Simulation summary

Within PET-OMat-S (machine-learned potential), MnFeNi₂ (No. 119) (remark: not the ground state) is found to have a G_VRH of 92.56 GPa, an aggregate Young's modulus Y (VRH) of 174.8 GPa, a C11 of 147.7 GPa, a C12 of 49.81 GPa, a C13 of 4.91 GPa and a C33 of 87.79 GPa.
A nanosheet of antimony sulfide (Sb₂S₃) (No. 166) (1 ML) was studied in HSE06@PBE, where its EA equals 4.85 eV.
face-centered cubic iridium was studied in GGA-PBEsol, where its cell volume per atom equals 14.1 Å^3/atom. Measurements on it find a volume of 14.15 Å³/atom (diffraction).
The (10-10) facet of cobalt trifluoride (CoF₃) (No. 167) (7.4 Å thick film) was studied in r²SCAN (remark: not the ground state), where its EA equals 7.69 eV.
RuCo₅ (No. 12) was studied in GGA-PBEsol, where its shortest nearest-neighbor distance equals 2.415 angstrom.
Within optB88-vdW, the (10-11) facet of hexagonal close-packed rhodium metal (4.2 Å thick film) is found to have a density of electronic states g(E) within roughly 0.2 eV on either side of the Fermi level of 2.131 states/eV per atom.
Hf₂TiSnO₈ (No. 8) was studied in GGA-PBEsol, where its mean separation ⟨d⟩ between titanium and its 6 closest neighbors equals 1.984 angstrom and its mean separation ⟨d⟩ between tin and its 6 closest neighbors equals 2.052 angstrom.
HfSn2N4 (P21/m) was studied in GGA-PBEsol, where its computed bandgap energy equals 0.85 eV.
Within PET-MAD-S 1.6 (machine-learned potential), ScIn₃Ga₄N₈ (No. 1) is found to have a bulk modulus B of 159 GPa.
Within GGA-PBE, the (110) facet of zinc blende indium phosphide (No. 216) (16.9 Å thick film) is found to have a specific surface energy of 0.59 J/m². Experimentally, it has a surface energy of 0.86 J/m² (single crystal, (110) face, indentation bend fracture).
The (11-20) facet of 2H-gallium antimonide (4.3 Å thick film) was studied in PBE+D3(BJ), where its VBM depth below vacuum equals 4.88 eV. Experimentally, GaSb (F-43m) has an ionisation energy of 4.91 eV.
The (11-20) surface of In3Ga2P2As3 (R3m) (8.2 Å film) was studied in HSE, where its EA equals 3.65 eV.
A zinc dopant on a copper site in lautite (CuAsS) (No. 62) (25% Zn doping) was studied in r²SCAN, where its a-axis lattice constant equals 11.36 angstrom, its unit-cell parameter b equals 4.012 angstrom, its c lattice constant equals 5.198 angstrom, its average of the 4 shortest interatomic distances from the doping site equals 2.396 angstrom and its atomic volume change ΔΩ/Ω0 equals 2.442 %.
The (100) facet of rutile titanium dioxide (11.6 Å thick film) was studied in r²SCAN+rVV10, where its EA equals 5.62 eV. Experiment gives TiO2 (rutile, P42/mnm) an electron affinity of 3.9 eV (approximate).
The (010) facet of Hg₃Zn₂SeTe₄ (No. 8) (4.5 Å thick film) was studied in PET-OMat-S+D3(BJ) (machine-learned potential), where its specific surface energy equals 0.28 J/m².
The (001) surface of diamond cubic Si (Fd-3m) (9.5 Å film, hydrogen-capped) was studied in r²SCAN, where its EA equals 3.73 eV.
Within GGA-PBEsol, the (11-20) surface of Mo2N (R-3m) (4.3 Å film) is found to have a work function of 4.08 eV. As measured, Mo2N (phase not stated) has a work function of 5.33 eV.
Ge₃SiO₈ (No. 10) was studied in r²SCAN, where its computed largest spacing between adjacent energy levels near the Fermi level equals 3.071 eV and its computed HOMO-LUMO gap equals 3.071 eV.
Within GGA-PBEsol, the (100) surface of PtIrGeSi (Pmn21) (3.6 Å film) is found to have a work function of 4.76 eV.
MgCd₃O₄ (No. 36) was studied in r²SCAN, where its cell volume per atom equals 15.1 Å^3/atom.
Within PBE0@PBE, the (111) facet of antifluorite lithium selenide (3.4 Å thick film) is found to have an EA of 1.11 eV.
AlGa₃SeS₃ (No. 156) was studied in r²SCANh, where its computed bandgap energy equals 2.22 eV.
Within r²SCAN, the (100) facet of MgFeF₄ (No. 65) (10.0 Å thick film) is found to have a magnetic moment per atom of 0.67 μB/atom.
Within GGA-PBE, a neutral Te-on-Hg antisite in Hg2STe (P-4m2) (under -0.5% of biaxial strain in the (001) plane, 32-atom cell, from the pure elements) is found to have an E_f of 1.59 eV.
Ca substituting for Tl in ScTlS2 (P63/mmc) (1 in 8) was studied in rev-vdW-DF2 (remark: doubtful: it includes the strain energy of another functional's geometry), where its energy of substitution equals -1.94 eV.
Within HSE06@PBE, MgCd₃Zn₂O₆ (No. 156) is found to have a computed largest spacing between adjacent energy levels near the Fermi level of 1.427 eV and a computed HOMO-LUMO gap of 1.427 eV.
The (101) surface of MnSi2 (I4/mcm) (5.4 Å film) was studied in GGA-PBE (remark: doubtful), where its computed bandgap energy equals 0.00 eV.
Within PET-OMat-S (machine-learned potential), K2NaAlAs2 (Ibam) is found to have a G_VRH of 14.32 GPa, an aggregate Young's modulus Y (VRH) of 35.06 GPa, a ν_VRH of 0.224, a polycrystalline longitudinal elastic wave velocity vl of 3.828 km/s, a transverse acoustic velocity vT in polycrystalline form of 2.283 km/s and a θD from the mean sound velocity of 247.8 K.
Within GGA-PBE, the (11-20) facet of hexagonal zinc telluride (No. 186) (4.3 Å thick film) is found to have a computed lowest direct band-gap energy E_dir of 2.695 eV. In experiments on ZnTe (P63mc), the optical gap is 3.13 eV (nanostructure, 1.5 nm, (11-20) face, UV-Vis absorption).
Within GGA-PBE, Co₂PdNi₄ (No. 12) is found to have a computed bandgap energy of 0.00 eV.
The (001) facet of AgPdMn₂As₂ (No. 115) (13.0 Å thick film) was studied in GGA-PBEsol (remark: not the ground state), where its work function equals 4.15 eV.
Cd substituting for Al (site 1 of 2) in ScInAl2N4 (I-4) (under -1% of biaxial strain in the (001) plane, 25% Cd) was studied in LDA, where its net magnetic moment of the simulation cell (spin only) equals 0.991 μ_B and its maximum site-projected spin moment equals 0.229 μ_B.